DFT results

Calculations on HgPb2Sn2Te5 (#44) with HISS yield a mean atomic volume of 32.6 A^3/atom.
With GGA-PBEsol, we obtain for YRuCu (Imma) a formation energy of -0.27 eV atom⁻¹.
Measurements on STi2 (Pnnm) find a volume of 14.72 Å³/atom (diffraction). Calculations on STi2 (#194) with r2SCAN meta-GGA yield a mean atomic volume of 16.1 A^3/atom.
Calculations on Zr3Ge3Ta2C2 (Fmmm) with HISS yield a DOS within ~0.4 eV of EF of 0.544 states/eV per atom.
With HISS, we obtain for BaGa2Sn2Sr (#99) (fixed BaSrGa2Al2 cell) a DOS within ~0.2 eV of EF of 0.562 states/eV per atom.
With r²SCAN+D3(BJ)-ATM, we obtain for GaMgSc (#194) a formation energy of -0.51 eV atom⁻¹.
With r²SCAN+D3(BJ), we obtain for Ba2GeSiN4 (I-4) (remark: without LO-TO splitting) a maximum zone-center phonon frequency (no LO-TO splitting) of 895 cm-1.
Calculations on BaCaAu2 (P4/mmm) with r2SCAN meta-GGA (remark: doubtful) yield a mean Fermi speed of 4.871 10⁵ m/s.
In experiments on unstrained TeZn (F-43m), the band gap is 2.3 eV (300 K). Calculations on TeZn (#181) ((11-20) in-plane biaxial strain of -2.4%) with DD-r²SCANH yield a computed band gap of 1.33 eV.
With WC, we obtain for K4Li4SSeTe2 (#107) an electron effective mass m* of 0.28 mₑ.
Calculations on CuGePTe (#160) with HSE06 hybrid DFT yield a formation energy of -0.04 eV atom⁻¹.
With DFT-LDA, we obtain for AuZn (#51) (fixed AuAg cell) a DOS within ~0.4 eV of EF of 0.321 states/eV per atom.
Calculations on Pb2CaAsBr2Cl (P4/mmm) with PET-OMAD-S (machine-learned potential) yield a mean atomic volume of 30.5 A^3/atom.
Calculations on Ba2O6RuZn (#225) with GGA-PBEsol (remark: not the ground state) yield a magnetic moment of 0.20 μB/atom.
With r2SCAN meta-GGA, we obtain for Ba2O5Sb2 (#14) a largest normal-mode wavenumber at the simulation cell's Brillouin-zone center of 657.0 cm-1.
With r2SCAN meta-GGA, we obtain for CdMg2Se5Zn2 (#119) a minimum optical phonon frequency ω_min at the Γ point (imaginary modes negative) of 41.58 cm-1, an average lattice thermal conductivity at 300 K of 7.572 W m⁻¹ K⁻¹, a lattice thermal conductivity κ⊥ (normal to c) at 300 K of 8.961 W m⁻¹ K⁻¹ and an average κL at 300 K (isotopically pure) of 7.892 W m⁻¹ K⁻¹.